Simulation summary

According to PBEsol0, LiFeS2O8 (space group C2/m, No. 12) (at 4 GPa) has a magnetization M of 0.42 μ_B/atom. According to CHGNet 0.3.0 (machine-learned potential), rhombohedral Sb (-1% biaxial strain in the (0001) plane) has an atomic volume of 30.2 Å3/atom. In experiments on unstrained Sb (R-3m), the volume is 29.99 Å³/atom (78 K, diffraction). At the GGA-PBE level, Mn2NiZnAl4 (space group Pmmm) (-4.5% biaxial strain in the (001) plane, other dimensions held) shows a magnetization M of 0.53 μ_B/atom. At the SCAN level, Fe2PtNi (space group P3m1) (on the lattice of Ru2PtNi) shows a DOS within ~0.2 eV of EF of 0.984 states/eV per atom, an average vF of 3.047 10⁵ m/s, a spin polarization near the Fermi level of -66.56 % and a largest atomic spin magnetic moment of 3.096 μ_B. At the r²SCAN level, Ta5Ti2C6Si (space group R3m, No. 160) shows a D_calc of 11.13 g cm⁻³, an average nearest-neighbor distance of 2.225 Å, a lattice constant a of 3.136 Å, a unit-cell edge length c of 57.83 Å and a mean radius of the first coordination shell around the titanium site of 2.170 Å. According to revTPSS, TiFeO3 (space group Cmcm, No. 63) (remark: doubtful: it includes the strain energy of another functional's geometry) has a formation energy from the elements of -2.12 eV/atom. Experimentally, TiFeO3 (ilmenite, R-3) has a formation enthalpy of -1231.3 kJ/mol (298 K). According to LAK, AgSbSSe (space group R3m, No. 160) (remark: doubtful) has a conduction-band effective mass of 0.93 m_e. At the r²SCAN level, NbN (space group Fm-3m, No. 225) shows a DOS within ~0.2 eV of EF of 0.432 states/eV per atom and an average vF of 8.994 10⁵ m/s. According to GGA-PBEsol, Pd2GeSi (space group Pmn21, No. 31) (-1% biaxial strain in the (100) plane) has a DOS within ~0.2 eV of EF of 0.237 states/eV per atom, a strain energy of 0.566 meV/atom and an average of the two in-plane principal stresses (tension taken as positive) of -0.896 GPa. At the PBE+D3(BJ) level, WRuO4 (space group P-6m2) (remark: without LO-TO splitting) shows a highest Γ-point phonon frequency of 701 cm⁻¹. At the GGA-PBE level, In2GaAlS6 (space group R3, No. 146) shows a lattice constant a of 6.408 Å, a unit-cell edge length c of 17.18 Å, a D_calc of 4.231 g cm⁻³, an average nearest-neighbor distance of 2.441 Å, a shortest Ga nearest-neighbour distance of 2.415 Å and a distance from gallium to the furthest atom in its first coordination sphere of 2.659 Å. At the LDA (VWN)+SOC level, cubic GeTe shows a theoretical bandgap energy of 0.20 eV. Experiment gives GeTe (amorphous) an optical gap of 0.5 eV (300 K, photon energy where absorption coefficient is 100 cm-1, optical absorption).